HgF2 (Fm-3m) was studied in PET-OMat (a learned potential that was trained on PBE), at its own relaxed structure and not DFT's, where its energy of formation equals -1.39 eV/atom. Measurements on it find a formation enthalpy of -405 kJ/mol (298 K). Within vdW-DF2, orthoferrite SmFeO3 is found to have an energy of formation of -2.70 eV/atom. In the lab, it shows a formation enthalpy of -1367 kJ/mol (compiled experimental thermochemistry). Within MS2, A15 Cr3Ir is found to have an energy of formation of -0.06 eV/atom. Within r2SCAN+rVV10 with independent particles and HSE06's gap, where absorption reaches 1 per μm, K2AgIn3Se6 (C2/c, monoclinic) (at the r2SCAN+rVV10 geometry) is found to have a computed optical gap of 2.14 eV. Within PBEsol, Reuss's bound at 300 K, on the crystal relaxed again in that, rutile zinc fluoride (P42/mnm, tetragonal) is found to have a bulk modulus of 102 GPa. Experimentally, it has a bulk modulus of 105.2 GPa (adiabatic). Ba6BiB3S12 (P21/c) was studied in r2SCAN+D4, where its lattice constant a equals 12.936 Å, its lattice constant b equals 21.168 Å, its lattice constant c equals 8.408 Å and its cell angle β equals 101.66 degrees. Within HSEsol, YIG (YIG) is found to have a spin moment of Fe of 3.99 μB. In experiments on Y3Fe5O12 (Ia-3d), the ordered moment is 3.75 μB (garnet, for Fe, octahedral (a) site, polarized neutron diffraction). Zn2MoO4(SeO3) (P21, monoclinic) was studied in r2SCAN, where its lattice constant a equals 5.151 Å, its lattice constant b equals 8.328 Å, its lattice constant c equals 7.225 Å and its cell angle β equals 98.64 degrees. Within PBE+D3, Ruddlesden-Popper strontium orthotitanate (I4/mmm, tetragonal) is found to have an energy of formation of -3.15 eV/atom. Experimentally, Sr2TiO4 (I4/mmm) has a formation enthalpy of -2287.8 kJ/mol (tetragonal, 298 K). beryllonite (sodium beryllium phosphate) was studied in LDA, where its electronic permittivity equals 2.59. chromium tetraphosphide (C2/c, monoclinic) was studied in AM05, where its lattice constant a equals 5.136 Å, its lattice constant b equals 10.628 Å, its lattice constant c equals 5.603 Å and its cell angle β equals 110.02 degrees. In the lab, it shows a = 5.191, b = 10.76, c = 5.771 Å (on the paper's own axes). Within optB86b-vdW, Heusler LiPd2Ge (Fm-3m) is found to have a longitudinal speed of sound of 4.43 km/s, a transverse speed of sound of 1.87 km/s and a Debye temperature of 245 K. Experimentally, LiPd2Ge (Fm-3m) has a Debye temperature of 244 K (from the heat capacity's T³ term, on a polycrystal). Ba3Er2P4S16 (Pbcn, orthorhombic) was studied in B3LYP, where its energy of formation equals -1.33 eV/atom. Within revPBE, sodium nitrite (Imm2, orthorhombic) is found to have a volume of 15.3 Å³/atom. Experimentally, it has a volume of 13.83 Å³/atom (diffraction). honeycomb lithium iridate was studied in PBE, where its bulk modulus equals 119 GPa. Experimentally, Li2IrO3 (C2/m) has a bulk modulus of 106 GPa (single crystal, synchrotron single-crystal XRD to 3.8 GPa). samarium niobate (C2/c, monoclinic) was studied in PBEsol, where its static permittivity equals 20.9. When SmNbO4 (C2/c) is measured, the static permittivity is 18.8 (ceramic, microwave frequency (GHz)).